First-principles data

compound	space group	system	functional	remark	highest zone-center phonon frequency [cm-1]	expt.
ScHfZr<sub>3</sub>	Cm	ε<sub>biax</sub> = +2.4% in the (001) plane, all other strains zero	DFT (PBEsol)	without LO-TO splitting	186	-
Ba<sub>2</sub>Ni<sub>2</sub>SnSbGe<sub>4</sub>	Amm2	at the lattice parameters of Ba<sub>2</sub>Pt<sub>2</sub>SnSbGe<sub>4</sub>	r2SCAN meta-GGA	without LO-TO splitting	179	-
InSn	P4/mmm	at 4 GPa	DFT (PBEsol)	without LO-TO splitting	117	-
Ga4C3	R-3m	+0.8% biaxial strain in the (0001) plane	DFT (PBEsol)	without LO-TO splitting	675	-
CdHg<sub>3</sub>Zn<sub>4</sub>S<sub>8</sub>	P3m1	-	PET-OMat-S+D3(BJ) (machine-learned potential)	without LO-TO splitting	334	-
skippenite (Bi2Se2Te)	R-3m	-	PET-OMat-S+D3(BJ) (machine-learned potential)	without LO-TO splitting	164	highest zone-centre phonon 159 cm⁻¹ (rhombohedral tetradymite-type, 300 K, polarised micro-Raman)
Si2Ge3C	Imm2	-	DFT-LDA	without LO-TO splitting	657	-
RbScTe2	R-3m	-	DFT (PBEsol)	without LO-TO splitting	236	-
In4Al2P3Sb3	P3m1	+1.6% uniaxial strain along [11-20]	DFT (PBEsol)	without LO-TO splitting	419	-
TiIrZnAl	F-43m	-	DFT (PBEsol)	without LO-TO splitting	297	-
BaNi<sub>3</sub>Ag<sub>2</sub>	P6/mmm	-	r2SCAN meta-GGA	without LO-TO splitting	236	-
Cs2RbSbF6	Fm-3m	-	SOGGA	without LO-TO splitting	458	-
Ga<sub>4</sub>BP<sub>4</sub>Sb	R3m	under an applied pressure of 6 GPa	PET-OMAD-S (machine-learned potential)	without LO-TO splitting	593	-
clausthalite (PbSe)	-	(110)-plane biaxial strain: -1%	vdW-DF-cx	without LO-TO splitting	74	unstrained PbSe (Fm-3m): zone-centre TO phonon 5.4 meV (far-infrared reflection)
Co4ZrTaSi4	Cmmm	+1.6% biaxial strain in the (001) plane, other dimensions held	r2SCAN meta-GGA	without LO-TO splitting	513	-
Zr2PbGeS6Se2	Cm	+1% biaxial strain in the (100) plane, other dimensions held	r2SCAN+D3(BJ)	without LO-TO splitting	533	-
V3Ru	Immm	-	DFT (PBEsol)	without LO-TO splitting	312	-
SiC	P3m1	+3% biaxial strain in the (11-20) plane	PET-OMAD-S (machine-learned potential)	without LO-TO splitting	849	unstrained SiC (3-layer polytype, F-43m): highest zone-centre phonon 795 cm⁻¹ (Raman)
SrP<sub>2</sub>O<sub>6</sub>	C2/m	-	DFT (PBEsol)	without LO-TO splitting	1008	-
1T-NbSe<sub>2</sub>	P-3m1	-	HSE06+D3(BJ)	without LO-TO splitting	336	-
chalcopyrite CuGaTe<sub>2</sub>	-	-	r2SCAN meta-GGA	without LO-TO splitting	205	-
CrB-type NiB	-	under +2.25% shear between [100] and [010]	DFT (PBEsol)	without LO-TO splitting	789	-
HfSnO<sub>4</sub>	Cmmm	under an applied pressure of 3 GPa	r2SCAN meta-GGA	without LO-TO splitting	801	-
Ga<sub>2</sub>B<sub>2</sub>As<sub>3</sub>Sb	R3m	at the lattice parameters of Ga<sub>2</sub>B<sub>2</sub>P<sub>3</sub>Sb	DFT (PBEsol)	without LO-TO splitting	704	-
Sn<sub>2</sub>F<sub>3</sub>Br	Cmcm	-	PET-MAD-S 1.6 (machine-learned potential)	without LO-TO splitting	413	-
CsKCd<sub>2</sub>SPo<sub>2</sub>	Cm	ε<sub>biax</sub> = +3.6% in the (001) plane, all other strains zero	r2SCAN meta-GGA	without LO-TO splitting	286	-
monoclinic Mg₄SSeTe₂	Cm, #8	-	SevenNet-0 (machine-learned potential)	without LO-TO splitting	320	-
D03 Cu<sub>3</sub>Al	-	under uniaxial strain of +2% in the [001] direction, other dimensions fixed	r2SCAN meta-GGA	without LO-TO splitting	291	-
rhombohedral ScCuO<sub>2</sub>	-	-	HISS	without LO-TO splitting	724	-
Sc<sub>2</sub>ZrIn	P4/mmm	-	DFT-LDA	without LO-TO splitting	218	-
CdZn<sub>3</sub>Se<sub>2</sub>Te<sub>2</sub>	Cm	-	HSE06 hybrid DFT	without LO-TO splitting	204	-
AgLiSn2Br6	R3	-	DFT (PBEsol)	without LO-TO splitting	216	-